Ga2SiS5 (space group Pc) by r2SCAN+rVV10 -> E$_{f}$ -0.76 eV atom⁻¹
Eu3Dy2Si3 (space group Pnma) by r²SCAN -> V/N 26.8 Å³/atom
Mg4SnO5 (space group P4mm) by r2SCAN+rVV10 -> V/N 10.8 Å³/atom
Ru$_{2}$O$_{2}$(SO$_{4}$) (space group P2$_{1}$/c, #14) by r2SCAN+U -> calculated electronic band gap 1.45 eV
flinkite (Mn$_{3}$(AsO$_{4}$)(OH)$_{4}$) by r2SCAN+U -> V/N 10.4 Å³/atom; vs observed: volume = 10.31 Å³/atom (293 K, diffraction)
Zn$_{2}$InCrS$_{5}$ (space group P3m1, #156) by r2SCAN+rVV10 -> energy relative to competing phases 50 meV atom⁻¹
HfRhAg<sub>2</sub>O<sub>5</sub> (space group C2/m, No. 12) by r²SCAN -> net magnetization 0.00 μB per atom
La12Cu5AlSi3S28 (space group P3) by HSE06 -> calculated electronic band gap 2.69 eV
CoAgAs (space group Pnma, #62) by r2SCAN+rVV10 -> E$_{f}$ 0.06 eV atom⁻¹
BaSO4 (space group P-43m), (221) surface by r²SCAN (remark: perhaps lowered by a distortion) -> surface energy γ 0.57 J/m²
Cu$_{2}$Mg$_{2}$O$_{3}$ (space group C2/m, #12) by r²SCAN -> E$_{f}$ -1.75 eV atom⁻¹
La$_{7}$V$_{8}$O$_{24}$ (space group P1, #1) by r²SCAN -> D$_{calc}$ 6.28 g cm⁻³, energy relative to competing phases 10 meV atom⁻¹, crystal binding energy relative to isolated atoms 6.65 eV atom⁻¹
Ti$_{5}$C$_{2}$S (space group Pmmn, #59) by r²SCAN -> E$_{f}$ -0.92 eV atom⁻¹
Cr$_{2}$AuC MAX phase by r²SCAN -> FM stabilisation energy against the most favourable competing order -211 meV per magnetic atom
Ba$_{3}$ZrMo$_{2}$O$_{9}$ (space group C2, #5) by r2SCAN+U -> D$_{calc}$ 6.62 g cm⁻³, energy relative to competing phases -2 meV atom⁻¹
Lu$_{2}$VO$_{5}$ (space group P2$_{1}$/m, #11) by r2SCAN+U (remark: the magnetic order is undecided) -> largest local moment 0.74 μ_B, μ$_{0M}$ 0.11 T, FM stabilisation energy against the most favourable competing order 0.0 meV per magnetic atom